Computed values

formula & functional & atomic volume [Å³ per atom] & experimental value \\
\hline
mohite (dicopper tin trisulfide) & BLYP & 22.1 & volume = 20.11 Å³/atom (diffraction) \\